Crystal, Space group, Case, measured, Theory, Result
orthorhombic antiperovskite Ca3NAs, -, +1% biaxial strain in the (010) plane, -, PBE0@PBE, computed min. direct gap 2.595 eV
Mg3ZnS4, No. 123, -, -, PBE+D3, formation energy -1.3 eV per atom
GeSi3, No. 156, +2.4% biaxial strain in the (0001) plane, -, DFT-PBE, mean atomic volume 22 Å³/atom
wurtzite nickel oxide, -, on the lattice of ZnO, -, PET-OMat-S (machine-learned potential), lowest ω_opt(Γ) (< 0 if imaginary) -26.02 cm⁻¹
lonsdaleite (C), P63/mmc, -1% biaxial strain in the (0001) plane, -, LCBOP (force field), lowest ω_opt(Γ) (< 0 if imaginary) 707.0 cm⁻¹
ZrNbCN, No. 123, -, -, DFT-r2SCAN, mean atomic volume 12 Å³/atom
Li2HOCl, No. 62, -, -, DFT-PBEsol, mean atomic volume 14 Å³/atom
TiMoRe2, No. 225, -, -, DFT-PBEsol, electronic density of states near the Fermi level (within about 0.2 eV) 0.394 states/eV per atom; average Fermi velocity 4.200 10⁵ m/s
Pb2ZrHfO6, No. 160, +0.8% uniaxial strain along [0001], -, DFT-PBE, computed VBM–CBM gap 3.1 eV
LiInBr2I2, No. 10, "+2% biaxial strain in the (100) plane, other dimensions held", -, HSE06@PBE, computed min. direct gap 2.641 eV
AlBN2, Amm2, -, -, rVV10, lattice parameter a 6.570 angstrom; cell length b 2.789 angstrom; lattice constant c 15.01 angstrom; mass density 2.383 g cm⁻³; mean nearest-neighbor separation 1.564 angstrom
Pb2Ti2P3F3, Pmmm, -1.5% biaxial strain in the (001) plane, -, DFT-PBEsol, electronic density of states near the Fermi level (within about 0.2 eV) 0.411 states/eV per atom; strain energy 4.870 meV/atom; mean in-plane stress (negative in compression) -2.878 GPa
Cs2TlNiF6, Fm-3m, at 5 GPa, -, DFT (LDA), magnetic moment per atom 0.1 μB per atom
SnBi4Te7, P-3m1, +3.6% biaxial strain in the (0001) plane, -, rev-vdW-DF2, out-of-plane strain normal to (0001) -4.088 %
Ba2Zr2N3F3, No. 115, -, -, DFT-PBE, mean atomic volume 16 Å³/atom
A15 Nb3Pt, -, at 4 GPa, Nb3Pt (Pm-3n) at ambient pressure: volume = 17.13 Å³/atom (diffraction), PET-OMat-S (machine-learned potential), mean atomic volume 17 Å³/atom
Y2Mn2O7, No. 227, +0.75% biaxial strain in the (001) plane, "unstrained Y2Mn2O7 (Fd-3m): saturation moment per atom = 0.4818 μB (powder, 5 K, magnetization versus field)", DFT-PBEsol, magnetic moment per atom 0.5 μB per atom
rock-salt sodium bromide, -, -1.2% biaxial strain in the (001) plane, -, PBE+D3(BJ), hole effective mass (harmonic mean over directions) 0.949 m_e; strain energy 1.394 meV/atom; mean in-plane stress (negative in compression) -0.753 GPa
MgHgIn4S8, No. 216, "+4.5% biaxial strain in the (110) plane, other dimensions held", -, DFT-HSE06, computed VBM–CBM gap 1.3 eV
NbS2 (niobium disulfide), No. 164, -, -, GFN1-xTB (tight binding), mean atomic volume 15 Å³/atom
inverse perovskite Ca3SnO, -, -, volume = 22.59 Å³/atom (diffraction), LAK, mean atomic volume 23 Å³/atom
Zn4SeTe3, No. 25, -, -, r2SCAN+D3(BJ), mean atomic volume 27 Å³/atom
Mg14AgSb, No. 187, +2% uniaxial strain along [0001], -, DFT-r2SCAN, electronic density of states near the Fermi level (within about 0.4 eV) 0.349 states/eV per atom; strain energy 2.062 meV/atom; stress along the uniaxial loading direction (positive for tension) 1.560 GPa
Pb2HfTiO6, P4mm, -0.8% biaxial strain in the (001) plane, -, MACE-MPA-0 (machine-learned potential), strain energy 0.703 meV/atom; mean in-plane stress (negative in compression) -0.912 GPa